CuPd₂Hf, film, in (100) orientation,, film thickness ca. 8 Å, Miller indices {110} referred to the underlying tetragonal lattice by DFT-PBEsol => density of states within about 0.2 eV of the Fermi level 0.857 states/eV per atom
Y₂SrS₃ (space group P3̄m1, trigonal), (112̄0) facet, 4.0 Å thick film by DFT-r2SCAN => density of states within about 0.2 eV of the Fermi level 0.523 states/eV per atom
AgNi₄S₈ (space group F4̄3m, cubic), (001) facet, 9.6 Å thick film by DFT-PBEsol => density of states within about 0.2 eV of the Fermi level 0.466 states/eV per atom
Au5Sn4 (space group I4/m) by BEEF-vdW => density of states within about 0.2 eV of the Fermi level 0.419 states/eV per atom
AlFe₂, film, in (0001) orientation,, ~10 Å thick ({111} of the parent cubic lattice), outermost Fe replaced by Mn by DFT-HSE06 => density of states within about 0.2 eV of the Fermi level 0.310 states/eV per atom, spin polarisation near the Fermi level 2.57 %, largest spin moment on one atom 4.051 μB
Rh₃Ir (space group Pmmm, orthorhombic), (110) facet, 8.8 Å thick film by SOGGA (remark: doubtful) => density of states within about 0.2 eV of the Fermi level 1.424 states/eV per atom
TlHg, film, in (110) orientation,, around 11 angstroms thick, outermost mercury swapped out for zinc by WC => density of states within about 0.2 eV of the Fermi level 0.476 states/eV per atom
GaAl2PAs2 (space group Immm) by DFT (LDA) => density of states within about 0.2 eV of the Fermi level 0.431 states/eV per atom
Ga₂Pt₇Ba₃ (space group C2/m, monoclinic), (100) facet, 9.2 Å thick film by SOGGA => density of states within about 0.2 eV of the Fermi level 0.474 states/eV per atom
InZn₃ (space group Cmcm, orthorhombic) by HSE12 => density of states within about 0.2 eV of the Fermi level 0.215 states/eV per atom
In₃Sb₂ (space group P3̄m1, trigonal), (101̄0) facet, 12.7 Å thick film by DFT (LDA) (remark: doubtful) => density of states within about 0.2 eV of the Fermi level 0.378 states/eV per atom
NiFe₂As (space group I4/mmm, tetragonal) by DFT-PBEsol => density of states within about 0.2 eV of the Fermi level 0.881 states/eV per atom, mean Fermi velocity 2.524 10⁵ m/s, spin polarisation near the Fermi level -28.31 %, shear modulus (Hill average) 48.72 GPa, Young's modulus (Hill average) 132.1 GPa, elastic constant C11 209.0 GPa
ScHfP2 (space group I41/amd), (110) surface, 3.7 Å film by r2SCAN+SOC (remark: doubtful) => density of states within about 0.2 eV of the Fermi level 0.493 states/eV per atom
Ca₄Sb₂N (space group I4/mmm, tetragonal), (100) facet, 4.7 Å thick film by DFT-HSE06 (remark: doubtful) => density of states within about 0.2 eV of the Fermi level 0.700 states/eV per atom
UAsS (space group P4/nmm, tetragonal) by DFT-r2SCAN => density of states within about 0.2 eV of the Fermi level 0.821 states/eV per atom, spin polarisation near the Fermi level 69.95 %, largest spin moment on one atom 2.381 μB [experimental value: ordered moment = 1.24 μB (for U, 4 K, neutron powder diffraction)]
NiCu5 (space group C2/m), (100) surface, 15.0 Å film by DFT-PBEsol => density of states within about 0.2 eV of the Fermi level 0.461 states/eV per atom
Nb5WMn4 (space group P4/mmm), (101) surface, 9.0 Å film by DFT-PBEsol => density of states within about 0.2 eV of the Fermi level 0.818 states/eV per atom, spin polarisation near the Fermi level -5.34 %, largest spin moment on one atom 3.549 μB
Mo₂NbTa (space group P4/mmm, tetragonal), (110) facet, 4.5 Å thick film by HSEsol+SOC => density of states within about 0.2 eV of the Fermi level 0.883 states/eV per atom
ZnPt₃V₂ (space group P4/mmm, tetragonal) by DFT-PBEsol => density of states within about 0.2 eV of the Fermi level 0.591 states/eV per atom, shear modulus (Hill average) 121.2 GPa, Young's modulus (Hill average) 311.2 GPa, elastic constant C11 492.2 GPa, elastic constant C12 87.04 GPa, elastic constant C13 164.0 GPa
NiPt₄Co₄ (space group I4/mmm, tetragonal) by DFT-r2SCAN => density of states within about 0.2 eV of the Fermi level 0.801 states/eV per atom, spin polarisation near the Fermi level -52.92 %, largest spin moment on one atom 2.084 μB
Cu₂CoRu (space group P4/mmm, tetragonal), (110) facet, 8.8 Å thick film by DFT-r2SCAN => density of states within about 0.2 eV of the Fermi level 0.677 states/eV per atom, spin polarisation near the Fermi level -14.45 %, largest spin moment on one atom 2.074 μB
NiPtTa₄ (space group P4/mcc, tetragonal), (101) facet, 5.9 Å thick film by r2SCAN+rVV10 => density of states within about 0.2 eV of the Fermi level 1.028 states/eV per atom
RuTi₂B₂ (space group P4/mbm, tetragonal) by DFT-PBEsol => density of states within about 0.2 eV of the Fermi level 0.207 states/eV per atom
MnTlCs₂Cl₆ (space group Fm3̄m, cubic), (110) facet, 11.2 Å thick film by DFT-PBEsol => density of states within about 0.2 eV of the Fermi level 0.212 states/eV per atom, spin polarisation near the Fermi level 100 %, largest spin moment on one atom 4.138 μB
L21 InCu₂Mn, (110) facet, 8.6 Å thick film by DFT-PBEsol => density of states within about 0.2 eV of the Fermi level 0.489 states/eV per atom, largest spin moment on one atom 3.949 μB
CuSrGe (space group P6₃/mmc, hexagonal), (112̄0) facet, 6.2 Å thick film by DFT-HSE06 => density of states within about 0.2 eV of the Fermi level 0.347 states/eV per atom
Zn₂Au₂Ni (space group C2/m, monoclinic) by DFT-r2SCAN => density of states within about 0.2 eV of the Fermi level 0.410 states/eV per atom
Al₂NiRh, film, in (110) orientation,, around 12 angstroms thick, outermost aluminum swapped out for gallium by DFT-r2SCAN => density of states within about 0.2 eV of the Fermi level 0.501 states/eV per atom
Pd₃Mo (space group R3̄m, rhombohedral), (101̄0) facet, 7.9 Å thick film by DFT-PBEsol => density of states within about 0.2 eV of the Fermi level 1.048 states/eV per atom
In₅Rh₂Ba (space group Immm, orthorhombic) by v2-sregTM => density of states within about 0.2 eV of the Fermi level 0.516 states/eV per atom
Sc5Al3 (space group I4/mmm), (100) surface, 8.7 Å film by r2SCAN+rVV10 => density of states within about 0.2 eV of the Fermi level 1.194 states/eV per atom
AlCu₂Ba, film, in (112̄0) orientation,, ca. 13 Å thick, in the ordered crystal's own setting, outermost Ba sites occupied by La by MGGAC => density of states within about 0.2 eV of the Fermi level 0.667 states/eV per atom